Simulation summary

r2SCAN gives ordered W1.5Mo0.5Si (Fmm2) an E_f of -0.18 eV per atom.
In the lab, LaAuO3 (Pbcm) shows a volume of 15.02 Å³/atom (diffraction). TM gives LaAuO3 (Ama2) a volume per atom of 15.0 Å^3/atom.
r2SCAN+SOC predicts that Ag2Se3 (Immm) has a density of states N(E) averaged over approximately EF ± 0.2 eV of 0.321 states/eV per atom.
optPBE-vdW predicts that Fe2CoPd9 (P4/mmm) (+4.5% shear strain between [001] and [100]) has a magnetization M of 0.95 Bohr magnetons per atom.